Simulation summary

At the r²SCAN level, the (10-11) facet of V2SnO6 (P-31m) shows a surface energy γ of 0.92 J/m².

According to r²SCAN, Sc4Zn3Al (R-3m) has a ρ of 4.47 g cm⁻³, an energy relative to competing phases of -1 meV atom⁻¹ and a density of states at the Fermi level of 0.70 per eV per atom.

According to r2SCAN+U, V5Mg8O16 (Cm) (remark: the magnetic order is undecided) has a total magnetic moment per atom of 0.17 μB/atom.

At the r2SCAN+rVV10 level, Bi(TeO3)I (P21/c) shows a mean atomic volume of 20.8 Å³/atom. As measured, Bi(TeO3)I (P4/nmm) has a volume of 19.68 Å³/atom (293 K, diffraction).

At the r2SCAN+rVV10 level, ZrMg4N4 (P-1) shows a compression modulus of 116 GPa.

According to r²SCAN, Zn4MgSe5 (P3m1) has a computed minimum direct band gap of 1.99 eV.

According to r²SCAN, Er3InN (Pm-3m) has a r2SCAN resistivity of a square wire of width 8 nm at 300 K of 51.2 uOhm cm.

According to r2SCAN+U, MnMg2AsO6 (P1) has a total magnetic moment per atom of 0.00 μB/atom.

At the r²SCAN level, Sn4KSe8 (R-3m) shows a compression modulus of 19 GPa.

According to r²SCAN, Zr4AuIn3 (P4/mmm) has a compression modulus of 108 GPa.

According to HSE06, on the structure from r2SCANh, of the electrons alone, at long wavelengths, sodium hexatitanate (Na2Ti6O13) (C2/m) has an index of refraction calculated with HSE06 of 2.076 and a birefringence at the HSE06 level of 0.231.

At the HSE06 level, cesium tellurite (Cs2TeO3) (P321) shows a computed minimum direct band gap of 4.87 eV.